Computed values

* NbS2, neutral sulfur vacancy (V_S) in a sheet, 36-atom simulation cell: PW91 work function 5.89 eV
* Ge3C (P63mc), (10-10) surface, 9.3 Å film: DFT (LDA) work function 4.92 eV
* orthorhombic ordered Zr0.5Ti0.5Si(100) surface (Pmn21), t_film = 3.7 Å: DFT (PBE) work function 4.02 eV
* TaWN2 (P-6m2), (11-20) surface, 8.7 Å film: rev-vdW-DF2 work function 4.78 eV
* hexagonal Zn4AuY(11-20) surface (P6/mmm), t_film = 4.4 Å: r2SCAN+rVV10 work function 4.25 eV
* monoclinic PdCo(001) surface (C2/m), t_film = 8.7 Å: DFT (PBEsol) work function 4.89 eV
* orthorhombic RhTaTe4 (Pmn21), sheet, 2-layer-thick film: DFT (PBE) work function 4.39 eV
* gamma-TiCu (P4/nmm), (110) surface, 6.6 Å film: DFT (PBE) work function 4.26 eV
* rhombohedral CuAl(11-20) surface (R-3m), t_film = 5.6 Å: vdW-DF work function 3.96 eV
* hexagonal CrSi2(0001) surface, t_film = 6.3 Å: DFT (PBEsol) work function 4.32 eV; vs observed: CrSi2 (P6222): work function = 3.7 eV
* face-centered cubic Pd(110) surface, t_film = 21.9 Å: DFT (LDA) work function 5.22 eV; vs observed: work function = 5.13 eV ((110) face, Experiment quoted from Yagi et al.)
* monoclinic Al8Co3(100) surface (C2/m), t_film = 8.1 Å: DFT (r2SCAN) work function 3.95 eV